We ran PET-OMAD-S (machine-learned potential) on YIn3Al2N6 (yttrium indium aluminum nitride) (space group Cm) and found that its K_0 is 146 GPa. When Pt (Fm-3m) is measured, the C44 is 76.5 GPa (single crystal, 300 K). We ran r²SCAN on face-centered cubic Pt and found that its elastic tensor component C44 is 71.25 GPa. We ran PET-OMAD-S (machine-learned potential) on Al3B5C (space group Amm2) and found that its cell volume per atom is 8 Å³/atom. We ran PBE on Ba2SnTiO6 (barium tin titanium oxide) (space group Amm2) and found that its minimum optical phonon frequency ω_min at the Γ point (imaginary modes negative) is 90.62 1/cm and its average ε_∞ is 5.010. We ran PET-OMat-S (machine-learned potential) on TiAl2 intermetallic (space group Cmmm) (-1.2% [100] uniaxial strain) and found that its minimum optical phonon frequency ω_min at the Γ point (imaginary modes negative) is 209.8 1/cm. When unstrained Li2ZrO3 (C2/c) is measured, the smallest direct gap is 5.5 eV (powder, UV-vis diffuse reflectance). We ran PBE on monoclinic Li2ZrO3 ((001)-plane biaxial strain: +3%) and found that its calculated band-gap energy is 3.9 eV. When delta′-Ti2N (space group I41/amd) ((001)-plane biaxial strain: +1.5%) is calculated with GFN1-xTB (tight binding), the strain energy E_s is 3.472 meV per atom and the average in-plane normal stress (+ tensile, − compressive) is 2.836 GPa. In the lab, GaP (F-43m) shows a bulk modulus of 88.7 GPa. We ran PBE on GaP (gallium phosphide) (space group Pa-3) and found that its K_0 is 72 GPa. We ran PBEsol on spinel CoGa2O4 and found that its magnetic moment is 0.0 μB/atom. When ordered Sn0.5Ge0.5 (space group P63mc) ((11-20)-plane biaxial strain: -1.2%) is calculated with GFN1-xTB (tight binding), the cell volume per atom is 28 Å³/atom. When Sb2Se2Te (space group R-3m) ((0001)-plane biaxial strain: +2%) is calculated with PBE+D3(BJ), the minimum optical phonon frequency ω_min at the Γ point (imaginary modes negative) is 57.84 1/cm. When ordered Mg0.5Zn0.5Ga2O4 (space group F-43m) is calculated with SevenNet-0 (machine-learned potential), the cell volume per atom is 11 Å³/atom. When CrVS4 (chromium vanadium sulfide) (space group P-6m2) ((0001)-plane biaxial strain: -1.5%) is calculated with PBE+D3(BJ), the cell volume per atom is 16 Å³/atom. When CuAl5 intermetallic (space group Pmmn) (pressurized to 4.5 GPa) is calculated with PET-OMat-S (machine-learned potential), the cell volume per atom is 15 Å³/atom. When TiO2 (titanium oxide) (space group P3221) ([1-100] axis strained by +1.6%, remaining dimensions unchanged) is calculated with Buckingham (force field), the strain energy E_s is 1.520 meV per atom and the longitudinal stress in uniaxial tension (+) or compression (−) is 1.423 GPa. When Ge3C (space group P-4m2) (biaxially strained by +2.4% in the (110) plane, cell otherwise fixed) is calculated with PBEsol, the calculated band-gap energy is 0.0 eV.